Calculated properties

Calculations on Mo$_4$S$_7$Se (P3m1) with GFN1-xTB (tight binding) (remark: doubtful: it relaxed to a cell whose proportions differ from the given one's by over 8%) yield a bulk modulus K of 52 GPa.
With PET-MAD-S 1.6+D3(BJ) (machine-learned potential), we obtain for AlAs4GaIn4Sb2 (C2) a bulk modulus K of 55 GPa.
With PET-OMAD-S (machine-learned potential), we obtain for Ag$_4$Na$_4$Se$_2$TeS (I4mm) a bulk modulus K of 37 GPa.
Calculations on Sn$_2$ZnPt (P$\bar{3}$m1) with GGA-PBE yield a bulk modulus K of 71 GPa.
With PET-OMAD-S (machine-learned potential), we obtain for TiZr$_2$HfSi$_3$Ge (Pm) a bulk modulus K of 136 GPa.
Calculations on SiGe$_3$N$_4$O$_2$ (P1) with GGA-PBEsol yield a bulk modulus K of 88 GPa.
With PET-OMat-S (machine-learned potential), we obtain for Hf3ZrGe4Si4 (C222) a bulk modulus K of 122 GPa.
Calculations on MgCa$_3$Se$_4$ (Pm$\bar{3}$m) with GGA-PBEsol yield a bulk modulus K of 54 GPa.
With r²SCAN, we obtain for Al2Ga4P3As3 (P1) a bulk modulus K of 81 GPa.
Calculations on In2GaAlAs3P (Pmm2) with GGA-PBE yield a bulk modulus K of 59 GPa.
With GGA-PBE, we obtain for SnSiO4 (Cmmm) a bulk modulus K of 222 GPa.
Calculations on AlIn$_2$Sc$_2$N$_5$ (C2/m) with PET-OMat-S (machine-learned potential) yield a bulk modulus K of 177 GPa.
Calculations on Fe4Ni (C2/m) with MACE-MPA-0 (machine-learned potential) yield a bulk modulus K of 182 GPa. Experimentally, Fe0.8Ni0.2 (alloy, ε (hcp), P63/mmc) has a bulk modulus of 171.8 GPa (high-pressure phase, extrapolated to zero pressure, diamond-anvil XRD).
With SevenNet-l3i5 (machine-learned potential), we obtain for CsCl-type CuY a bulk modulus K of 69 GPa. When it is measured, the bulk modulus is 70.1 GPa (single crystal, from measured single-crystal elastic constants).
Calculations on Ni$_4$Co$_2$Fe (R$\bar{3}$m) with EAM (force field) yield a bulk modulus K of 167 GPa.
With MACE-MPA-0 (machine-learned potential), we obtain for MoTiN (I$\bar{4}$m2) a bulk modulus K of 201 GPa.
With GGA-PBEsol, we obtain for Co$_2$FeMn (P4mm) (remark: doubtful) a bulk modulus K of 171 GPa.
Calculations on Cd$_4$STe$_3$ (Pmm2) with PET-OMat-S+D3(BJ) (machine-learned potential) yield a bulk modulus K of 43 GPa.
With PET-MAD-S 1.6 (machine-learned potential), we obtain for Nb$_3$TaAs$_3$P (P1) a bulk modulus K of 159 GPa.
With SevenNet-l3i5 (machine-learned potential), we obtain for AlB3P4 (P-43m) a bulk modulus K of 187 GPa.
Calculations on Ba$_2$Se$_3$S (Pc) with DFT-LDA yield a bulk modulus K of 40 GPa.
Calculations on VAlC$_2$ (R3m) with GGA-PBEsol yield a bulk modulus K of 173 GPa.
Calculations on PdCoFe$_2$ (P4/mmm) with EAM (force field) yield a bulk modulus K of 157 GPa.
With GGA-PBEsol, we obtain for germanium-I a bulk modulus K of 69 GPa. In the lab, it shows a bulk modulus of 77.2 GPa (diamond, 298 K).